Computed values

Formula, Symmetry, System, lab value, Theory, Remark, Result
monoclinic Be₂HgTe₃, "Cc, #9", -, -, r2SCAN, -, lattice thermal conductivity in its best direction at 300 K by the Boltzmann equation in r2SCAN 3.09 W/(m K)
monoclinic ordered KSb₀.₅As₀.₅, "P2₁/c, #14", -, -, G₀W₀@r2SCAN, -, "electrons' onset of fast impact ionisation by G0W0 3.93 eV; holes' onset of fast impact ionisation by G0W0 2.9 eV; lifetime of electrons 15 eV above the conduction bottom by G0W0 0.42 fs; theoretical band gap by G0W0, as the ionisation rates use it 1.56 eV"
cubic InNi₄Sc(3 3 1) slab, "F4̄3m, #216", nonmagnetic calculation, -, r2SCAN, -, surface energy 1.98 J/m2
rhombohedral BiSbTe₂S, "R3m, #160", -, -, HSE06, -, theoretical least direct gap 0.54 eV
V3GaC2, P63/mmc, -, -, "phonons alone in r2SCAN, at 300 K", -, "mean free path of electrons at 300 K in r2SCAN, with any correction for spin-orbit coupling 5.3 nm; phonon-limited resistivity at 300 K in r2SCAN, with any correction for spin-orbit coupling 27.96 μΩ cm"
rhombohedral InAsO₃, "R3m, #160", -, -, r2SCAN+rVV10, -, shear modulus 26 GPa; Young's modulus 70 GPa
rhombohedral BiAlB₂O₆, "R3̄, #148", -, -, DD-r2SCANH with spin-orbit coupling, -, excess of the least direct gap over the band gap by DD-r2SCANH 0.15 eV
tetragonal Mn₁₂Ge₅, "I4/m, #87", -, -, r2SCAN, -, density 6.38 g/cm³; energy above competing phases 45 meV/atom; cohesive energy 3.55 eV/atom; states at Fermi level 0.59 per eV per atom
trigonal AuNiGe₂(101̄1) slab, "P3̄m1, #164", nonmagnetic calculation, -, r2SCAN, -, work function 4.61 eV
rhombohedral ZrSc₈N₆, "R3̄, #148", -, -, r2SCAN, -, shear modulus 78 GPa; Young's modulus 197 GPa
Zr4BN2, C2/m, -, -, r2SCAN, -, density 6.47 g/cm³; energy above competing phases 63 meV/atom; cohesive energy 6.84 eV/atom; states at Fermi level 0.34 per eV per atom
monoclinic LiKSi₂O₅, "P2₁, #4", -, -, r2SCAN, -, bulk modulus 46 GPa
tetragonal SnLi₂SiS₄, "I4̄2m, #121", -, -, r2SCANh, -, theoretical band gap 2.67 eV
tetragonal CdTm₂Ge₂, "P4/mbm, #127", -, -, r2SCAN, -, rise of the highest Raman-active line for 1% of linear compression 9.87 cm⁻¹
monoclinic Ti₅Mn₃Li₄O₁₆, "Cm, #8", -, -, r2SCAN+U, the magnetic order is undecided, largest atomic moment 4.04 μB; magnetisation 0.20 T; lead of parallel spins over the best other order -25 meV per magnetic atom
TlZnGaO4, R3m, "temperature: 300, grain: 20, mass of: O, mass: 32.0", -, "Boltzmann equation in the hybrid HSE06, with O's mass set to 32", -, "mean lattice thermal conductivity in grains of 20 nm at 300 K by the Boltzmann equation in HSE06, with one element's mass changed 3.47 W/(m K)"
chalcopyrite copper gallium telluride, -, temperature: 300, "thermal conductivity 6.7 W/(m K) (300 K, less the electrons' part, lattice part)", HSE06+D3, -, lattice thermal conductivity along c at 300 K by the Boltzmann equation in HSE06 14.57 W/(m K)
orthorhombic Al₂Sc₃B₂, "Cmmm, #65", -, -, r2SCAN, -, volume 15.1 Å³/atom
rhombohedral Al₄ZnAs₄Se, "R3m, #160", -, -, G₀W₀@r2SCAN (with r2SCAN's spin-orbit coupling added), -, theoretical least direct gap by G0W0 with spin-orbit coupling 2.61 eV; theoretical excess of the least direct gap over the band gap by G0W0 with spin-orbit coupling 0.24 eV
C40 niobium disilicide, -, -, -, linear response in r2SCAN, -, electron-phonon coupling λ 0.36
tetragonal Bi₃PbIn₄(3 0 1) slab, "I4/mcm, #140", -, -, r2SCAN+rVV10, -, surface energy 0.49 J/m2
cubic Co₃ScC, "Pm3̄m, #221", -, -, r2SCAN, -, magnetic moment 0.64 μB/atom
orthorhombic Pd₇Mn₃, "Cmmm, #65", -, -, "r2SCAN+rVV10, from the optical spectrum", -, plasma energy of the free electrons 4.23 eV
trigonal Ca₃N, "P3̄m1, #164", -, -, PBEsol, -, volume 26.9 Å³/atom
wolframite indium niobate, -, "bands: hse06, direction: fastest, kelvin: 300, field: 300, length: 50, height: 0.6", -, "ensemble Monte Carlo (on r2SCAN's valleys corrected by HSE06, with an input set by hand)", "with an input chosen by hand, with couplings borrowed from higher states", maximum drift velocity of electrons 1.27 10⁷ cm/s; field at which electrons reach 90% of their maximum velocity 1100 kV/cm; fall of the electrons' velocity between the field of its maximum and twice that field 20 %; drift velocity of electrons at 300 kV/cm 0.64 10⁷ cm/s; mean energy of electrons at 300 kV/cm 0.055 eV; mean velocity of electrons over their first 50 nm at 300 kV/cm 0.63 10⁷ cm/s
tetragonal diplatinum silicide(0 0 1) slab, -, -, -, PBEsol, -, surface energy 1.66 J/m2
orthorhombic CuHf₂Si₄(1 7 0) slab, "Cmcm, #63", -, -, r2SCAN+rVV10, -, surface energy 2.00 J/m2
rhombohedral Al₄PdYGe₂, "R3̄m, #166", -, -, r2SCAN, -, volume 19.4 Å³/atom
Pd2Al13, P-1, -, -, r2SCAN, -, volume 15.5 Å³/atom
triclinic Sr₄Al₂O₈, "P1, #1", -, -, r2SCAN, -, magnetic moment 0.00 μB/atom
monoclinic Ni₃Y₄Ge, "Pm, #6", -, -, r2SCAN, -, density 5.99 g/cm³; energy above competing phases 39 meV/atom; cohesive energy 4.82 eV/atom; states at Fermi level 0.66 per eV per atom
tetragonal Bi₂VTi₄, "I4/mcm, #140", -, -, r2SCAN+Gutzwiller, -, "mass enhancement by the Gutzwiller approximation 1.10; electronic heat capacity coefficient γ by the Gutzwiller approximation, per formula unit 14.3 mJ/(mol K²); root-mean-square local moment along one axis by the Gutzwiller approximation, on the most magnetic site 1.78 μB"